First-principles data

Q: What does MS2 give for gallium aluminum oxide (GaAlO₃) [R3c] (remark: doubtful: it includes the strain energy of another functional's geometry)?
A: The heat of formation is -2.64 eV atom⁻¹.

Q: What does optB88-vdW give for palladium sulfide (PdS₂) [P-3m1] (remark: doubtful: it includes the strain energy of another functional's geometry)?
A: The heat of formation is -0.33 eV atom⁻¹.
Measurements on PdS2 (Pbca) find a formation enthalpy of -81 kJ/mol (298 K, thermochemical tables).

Task: estimate the PET-OMat-S (machine-learned potential) result for tungsten molybdenum nitride (WMoN₂) [P3m1].
Answer: heat of formation -0.22 eV atom⁻¹

Q: What does SevenNet-0 (machine-learned potential) give for indium aluminum oxide (InAlO₃) [R32]?
A: The heat of formation is -2.23 eV atom⁻¹.

Q: What does DFT-PBE give for ScAgSe2 [R3m]?
A: The heat of formation is -1.11 eV atom⁻¹.

Task: estimate the DFT-r2SCAN result for Pb2RuSnO6 [I4/m] (remark: doubtful: it includes the strain energy of another functional's geometry).
Answer: heat of formation -1.38 eV atom⁻¹

Task: estimate the DFT-PBE result for zirconium copper zinc silicide (Zr₂CuZnSi₄) [P-4m2] (remark: doubtful: it includes the strain energy of another functional's geometry).
Answer: heat of formation -0.52 eV atom⁻¹

Task: estimate the DFT-PBE result for Pb₄SSe₂Te [R3m].
Answer: heat of formation -0.51 eV atom⁻¹

Task: estimate the DFT-PBE result for Mg₅Se₂Te₃ [R3m].
Answer: heat of formation -1.00 eV atom⁻¹

Q: What does DFT-PBE give for rubidium copper oxide (RbCuO) [I4/mmm] (I4/mmm symmetry prior to optimization) (remark: doubtful: it includes the strain energy of another functional's geometry)?
A: The heat of formation is -0.96 eV atom⁻¹.

Q: What does DFT-PBEsol give for potassium lanthanum tin oxide (KLaSn₂O₆) [P4/mmm]?
A: The heat of formation is -2.26 eV atom⁻¹.

Q: What does PBE+D3 give for Hg2STe [P3m1] (remark: doubtful: it includes the strain energy of another functional's geometry)?
A: The heat of formation is -0.08 eV atom⁻¹.